First-principles data

Sr2TiMnO6 (space group Fm-3m), -1.2% biaxial strain in the (001) plane by LDA → density 5.770 g/cm^3
tetragonal WTaGe2Si2 (space group P4/mmm) by MACE-MPA-0 (machine-learned potential) → E_form -0.17 eV/atom
Mo6InS8 Chevrel phase, -1.5% biaxial strain in the (0001) plane by r²SCAN (remark: doubtful) → near-Fermi-level density of states (DOS, window half-width ≈ 0.4 eV) 0.475 states/eV per atom
SC16 GaAs (space group Pa-3) by PBEsol+D3(BJ) → Hill shear modulus 45.26 GPa, VRH Young's modulus 112.8 GPa, single-crystal elastic constant C11 131.8 GPa, single-crystal elastic constant C12 45.31 GPa, single-crystal elastic constant C44 46.66 GPa, ν_H 0.246 [lab value: GaAs (F-43m): shear modulus 46.6 GPa; GaAs (sphalerite, F-43m): Poisson's ratio 0.29; GaAs (zincblende, F-43m): Young's modulus 120.4 GPa (isotropic polycrystal average)]
hexagonal CuO (space group P63/mmc) by LDA (remark: doubtful: it relaxed to a cell whose proportions differ from the given one's by over 8%) → cell volume per atom 11.1 A^3/atom [lab value: CuO (C2/c): volume 10.11 Å³/atom (diffraction)]
monoclinic Hg4ICl7 (space group Pm) by PET-OMat-S (machine-learned potential) (remark: doubtful: it relaxed to a cell whose proportions differ from the given one's by over 8%) → E_form -0.66 eV/atom
cubic NbNiSi (space group F-43m), -2.25% biaxial strain in the (111) plane by PBEsol → near-Fermi-level density of states (DOS, window half-width ≈ 0.2 eV) 0.915 states/eV per atom, Fermi velocity averaged over the Fermi surface 3.117 10⁵ m/s, strain energy per atom 14.25 meV per atom, mean in-plane stress σ_∥ (positive = tensile) -6.684 GPa
tetragonal Pb2SnTiO6 (space group P4/mmm) by r²SCAN (remark: doubtful: it includes the strain energy of another functional's geometry) → E_form -2.11 eV/atom
orthorhombic Ru5Pt (space group Pmmn) by r²SCAN → first-shell Ru bond distance (max.) 2.731 Å
orthorhombic Ga3AlP4 (space group Amm2), at 1.5 GPa by WC → calculated energy gap 1.42 eV
RuFeTe4 (space group P2/m), +2% uniaxial strain along [010] by HSE06 → calculated energy gap 1.12 eV
tetragonal TlCu4S3 (space group P4/mmm) by r²SCAN → cell volume per atom 17.5 A^3/atom
rhombohedral AgMn3NbO6 (space group R-3c) by r²SCAN → net spin moment 0.00 μB/atom
cubic Ru (space group Fm-3m) by PBE+SOC → near-Fermi-level density of states (DOS, window half-width ≈ 0.2 eV) 1.056 states/eV per atom, Fermi velocity averaged over the Fermi surface 6.857 10⁵ m/s
Al4InN5 (space group R-3m) by r²SCAN → density 5.346 g/cm^3, mean nearest-neighbour (NN) spacing 2.064 Å, unit cell dimension a 2.941 Å, c lattice constant 36.41 Å, average distance from the Al site to its 6 nearest neighbors 2.050 Å
hexagonal MoReS4 (space group P-6m2) by LDA → near-Fermi-level density of states (DOS, window half-width ≈ 0.2 eV) 0.574 states/eV per atom, largest single-site spin moment (m_max) 0.001 Bohr magnetons